Simulation summary

LDA predicts that the V_Cu^{×} defect in infinite-layer CaCuO2 (32 atoms per supercell) has an average outward breathing displacement of the defect's nearest neighbours of 0.099 Å and a largest host-atom relaxation distance of 0.130 Å. HSEsol gives tetragonal ordered Zr0.5Ti0.5O2 (100) (I-4m2) (thickness t = 7.8 Å) a theoretical min. direct gap of 4.772 eV. In experiments on bulk Zr0.5Ti0.5O2 (alloy, Pbcn), the band gap is 3.65 eV (diffuse reflectance at room temperature). rigid-ion Morse (force field) predicts that orthorhombic Ba2SrZr2SnO9 (Cmmm) has a Hill shear modulus of 98.31 GPa, an isotropic Young's modulus in the Voigt–Reuss–Hill (VRH) scheme of 247.5 GPa, a highest zone-center phonon frequency of the computed cell of 858.9 1/cm, a VRH Poisson's ratio of 0.259, a longitudinal wave speed c_L in a polycrystal of 6.969 km s⁻¹ and an aggregate shear-wave velocity V_S of 3.977 km s⁻¹. PBEsol gives orthorhombic ordered Si0.5Ge0.5 (100) (Pmma) (7.9-Å-thick slab passivated with hydrogen) an ionization energy of 4.6 eV. PET-OMat-S (machine-learned potential) predicts that the V_Sc^{×} defect in rhombohedral ScGa2AlO6 (R3) (40-atom simulation cell, with respect to the elemental phases) has an energy of formation of 12.4 eV. LDA gives a sheet of 3R-WS2 (R3m) (5 layers) (remark: doubtful) an electron affinity of 4.2 eV. LDA gives Ni substituting for Co in FeCo2Pt (C2/m) (5.56% Ni) an electronic DOS in a window of about ±0.4 eV centered on the Fermi energy of 1.188 states/eV per atom, a degree of spin polarisation around E_F of -32.55 %, a net spin magnetic moment per cell of 52.95 μ_B and a max. atomic spin moment m_s of 2.406 μ_B. PBE predicts that alpha-elemental tin (remark: doubtful) has an electronic DOS in a window of about ±0.2 eV centered on the Fermi energy of 0.088 states/eV per atom. PBE gives trigonal zinc silicon diphosphide (11-20) (P3m1) (thickness t = 3.8 Å) an ionization energy of 5.7 eV. PET-OMAD-S+D3(BJ) (machine-learned potential) gives monoclinic AgAlSSe (Cc) a formation energy from the elements of -0.6 eV atom⁻¹. PBE+D3(BJ) gives ilmenite-type zinc tin trioxide (0001) (thickness t = 9.5 Å) a theoretical min. direct gap of 1.920 eV. Measurements on bulk ZnSnO3 (R-3) find an optical gap of 3.7 eV (at an unstated temperature, by optical absorption). SevenNet-0 (machine-learned potential) predicts that trigonal Ge2C3Si3 (P3m1) has a formation energy from the elements of 0.2 eV atom⁻¹. LDA predicts that the Ti_Hf^{×} defect in orthorhombic ordered Ti0.5Hf0.5O2 (Pmma) (24 atoms per supercell) has a theoretical maximum bandgap in the neighbourhood of the Fermi energy of 3.431 eV and a theoretical ε(lowest unoccupied) − ε(highest occupied) of 3.431 eV. In experiments on Ti0.5Hf0.5O2 (orthorhombic, Pbcn), the optical gap is 3.42 eV (film, as deposited, indirect allowed transition, XPS Hf:Ti 0.48:0.52, optical absorption). PBE predicts that monoclinic TaVO5 (010) (P2_1/m) (thickness t = 3.7 Å) has an E_surf of 0.4 J/m^2. r2SCAN predicts that a nanosheet of 4H(b)-tantalum(IV) selenide (2 monolayers) (remark: doubtful) has an E_vac − E_F of 5.5 eV. PBEsol predicts that trigonal ordered In0.5Ga0.5As0.5Sb0.5 (11-20) (P3m1) (thickness t = 6.4 Å) has an E_surf of 0.4 J/m^2. PBE predicts that a (010) thin film of CoCuSi2 (about 11 Å thick, orientation given in the ordered crystal's axes, with silver in place of the outermost copper) has a theoretical E_g of 0.0 eV. optB88-vdW gives a neutral W-on-Se antisite (site 1 of 4) in TaW2MoSe8 (Pmm2) (24-atom cell) an electronic DOS in a window of about ±0.4 eV centered on the Fermi energy of 0.091 states/eV per atom. PBE+D3(BJ) gives trigonal ordered GaTe0.25Se0.75 (P3m1) a lattice parameter a of 3.861 Å and a c-axis lattice parameter of 15.99 Å. r2SCAN+SOC gives cubic TiGa3 (Pm-3m) an electronic DOS in a window of about ±0.2 eV centered on the Fermi energy of 0.517 states/eV per atom and an average Fermi velocity of 6.113 10⁵ m/s. PBEsol predicts that the V_Al^{×} defect (site 1 of 2) in defect chalcopyrite zinc aluminum selenide (35-atom simulation cell, with respect to the elemental phases) (remark: doubtful: it includes the strain energy of another functional's geometry) has an energy of formation of 4.1 eV. r2SCAN gives monoclinic ordered Sc0.6In0.2Ga0.2N (Cm) (remark: doubtful: it includes the strain energy of another functional's geometry) a formation energy from the elements of -1.3 eV atom⁻¹. LDA gives the Ag_Ir defect (next to 3 Ni, 1 Ru and 6 Si) in trigonal RuIr3Ni2Si3 (P3m1) (substituted fraction x = 1/12) an electronic DOS in a window of about ±0.4 eV centered on the Fermi energy of 0.689 states/eV per atom. optB88-vdW gives MnP-type platinum monosilicide (010) (thickness t = 9.0 Å) an electronic DOS in a window of about ±0.4 eV centered on the Fermi energy of 0.364 states/eV per atom.